Computed values

Within PBEsol, PtTe [P63/mmc] is found to have a shear modulus of 20 GPa and a Young's modulus of 58 GPa.
Within r2SCAN+rVV10, zinc-blende CdS [F-43m] is found to have a volume of 25.0 Å³ per atom. When it is measured, the volume is 24.81 Å³/atom (diffraction).
NiTaVO₆ [C2/m] was studied in r2SCAN (remark: without LO-TO splitting), where its highest zone-center phonon frequency equals 885 cm⁻¹.
Within r2SCAN, CsHg₂AlSe₄(0001) [P3₁21] is found to have a surface energy of 0.18 J/m².
Within Boltzmann equation in PET-OMat, on a structure that the potential relaxed and DFT didn't, CaYbBe₄As₄ [P-3m1] (temperature: 300, grain: 50) is found to have a share of the lattice thermal conductivity that is tunnelling between modes at 300 K by the Boltzmann equation in a learned potential of 1.46 %, a share of the heat-carrying phonons' scattering that is by four-phonon collisions at 300 K by the Boltzmann equation in a learned potential of 10.4 %, a free path beyond which half of the heat is carried at 300 K by the Boltzmann equation in a learned potential of 38.0 nm, a lattice thermal conductivity along a at 300 K by the Boltzmann equation in a learned potential of 12.12 W/(m K), a lattice thermal conductivity along b at 300 K by the Boltzmann equation in a learned potential of 12.12 W/(m K) and a lattice thermal conductivity along c at 300 K by the Boltzmann equation in a learned potential of 2.96 W/(m K).
Within r2SCAN+rVV10, In4GaN5 [P21] is found to have a net magnetic moment of 0.00 μB per atom.
2H-WS₂ was studied in HSE06, where its calculated band gap equals 1.57 eV. Measurements on WS2 (P63/mmc) find a band gap of 1.35 eV (indirect).
Within HSE06, BeSiP2 [Pna21] is found to have a calculated band gap of 1.88 eV.
Within HSE06, Sn₁₁GeSe₂₄ [P-3m1] is found to have a calculated band gap of 0.83 eV.
Within r2SCAN+rVV10, the (110) surface of AgGaTe2 [I-42d] is found to have an ionization potential of 5.39 eV.
Within r2SCAN, Sr₃GeN₂(201) [P4/mbm] is found to have a surface energy of 0.69 J/m².
Within strained cells' levels (r2SCAN, without spin-orbit coupling), Ba3(AsO4)2 [R-3m] (temperature: 900, bands: hse06, carriers: electrons, doping: 19) is found to have an electrons' deformation potential of 3.2 eV.
RbNdTe2 [R-3m] was studied in HSE06 (remark: 4f levels left out), where its calculated band gap equals 1.91 eV.
Y₂AlTeSeBr₅ [C2] was studied in HSE06, where its calculated least direct gap equals 3.55 eV.
Within HSE06, LiSbO3 [R3c] is found to have a calculated least direct gap of 3.89 eV.
Within AMSET without the carriers' screening of phonons (r2SCAN's bands fitted to HSE06's, with spin-orbit coupling), SrCuScTe₃ [Cmcm] (temperature: 600, bands: hse06, carriers: electrons, doping: 19) is found to have a mobility of electrons at 600 K by AMSET of 17 cm²/(V s), a mobility of electrons at 600 K by AMSET along the second-best axis of 10 cm²/(V s), a share of polar phonons in the pure crystal's scattering of electrons at 600 K of 99 %, a rate at which polar phonons scatter electrons in the pure crystal at 600 K of 185.8 per ps, a mobility with 10¹⁹ electrons per cm³ at 600 K by AMSET of 16 cm²/(V s) and a conductivity with 10¹⁹ electrons per cm³ at 600 K by AMSET of 25 S/cm.
Y₂Zr₃Pt₆Sb₆ [Cm] was studied in r2SCAN with independent particles and HSE06's gap, where absorption reaches 1 per μm (remark: by direct transitions alone, 0.48 eV above the indirect gap), where its photon energy at which absorption reaches 1 per μm equals 1.52 eV.
Within HSE06, La₂O₂(O₂) [P-1] is found to have a calculated band gap of 5.29 eV.
CuHg₂GaTe₄ [I-42m] (temperature: 300) was studied in Boltzmann equation in r2SCAN (remark: without scattering by electrons), where its mean lattice thermal conductivity in r2SCAN at 300 K equals 1.54 W/(m K), its lattice thermal conductivity in its worst direction at 300 K by the Boltzmann equation in r2SCAN equals 1.12 W/(m K) and its ratio of the best direction's lattice thermal conductivity to the worst's at 300 K by the Boltzmann equation in r2SCAN equals 1.55.
Within r2SCAN, Mn₂SbTe(11-22) [P-6m2] is found to have a surface energy of 0.63 J/m².
Within r2SCAN, Hf₃Se₄(21-30) [P6₃/m] is found to have a surface energy of 0.76 J/m².
Within r2SCAN+rVV10, paraelectric LiTaO₃ is found to have a density of 7.44 g/cm³, an energy above competing phases of 18 meV/atom and a cohesive energy of 6.67 eV/atom. Measurements on LiTaO3 (trigonal, R3c) find a density of 7.45 g/cm³ (single crystal, 298 K).
Within r2SCAN, Sc₄Nb₅C₄N₅ [I4mm] is found to have a shear modulus of 191 GPa and a Young's modulus of 461 GPa.
NaLi₂Ti₄O₈ [P-4m2] (wavelength: 555, thickness: 200) was studied in r2SCAN, where its least plasma energy over polarisations equals 0.33 eV, its ratio of the second-greatest to the greatest of the three principal plasma energies equals 0.29, its width of the clear window above the lowest plasmon equals 2.12 eV, its reflectance at 555 nm equals 8 %, its plasmonic quality −ε1/ε2 at 555 nm equals 0.00 and its lightness L* equals 44.
Within r2SCAN+rVV10, V₂O₅ [P4₂/mbc] is found to have a density of 3.13 g/cm³, an energy above competing phases of 36 meV/atom and a cohesive energy of 5.92 eV/atom. In experiments on V2O5 (Pmmn), the density is 3.335 g/cm³ and the cohesive energy is 5.68 eV per atom (atomization enthalpy at 298 K, from measured heats, thermochemical cycle).
ordered Na₁.₅Li₀.₅PdH₆ [P-4m2] was studied in HSE06, where its calculated band gap equals 3.59 eV.
ordered AgCdGa₀.₇₅Al₀.₂₅Te₁.₅Se₁.₅ [P1] (gap: HSE06, wavelength: 248, period: 100, width: 27, height: 150) was studied in r2SCAN with the gap of HSE06, with independent particles, where its film's refractive index n at 248 nm equals 2.79 and its film's extinction coefficient k at 248 nm equals 1.60.
Within PBEsol, Au4Ge3 [I-43d] is found to have a calculated band gap of 0.00 eV.
Within HSE06, NaLaPt₂O₆ [R3] is found to have a birefringence at 193 nm on HSE06's bands of 0.024 and a refractive index at 193 nm on HSE06's bands of 2.71.
MoSiP₂S [P3m1] was studied in r2SCAN+rVV10, where its calculated band gap equals 0.54 eV.
Within HSE06, WSb₂O₆ [Pc] is found to have a calculated band gap of 2.85 eV. When WSb2O6 (P-1) is measured, the band gap is 2.42 eV (nanostructure, UV-vis absorption edge of a suspension).
Within Meep, on PBEsol, Pt₃AgIn₆ [P-3m1] (gap: HSE06) is found to have a mask's difference in best focus between two pitches of 9.8 nm and a contrast of the mask's dense lines of 93.4 %.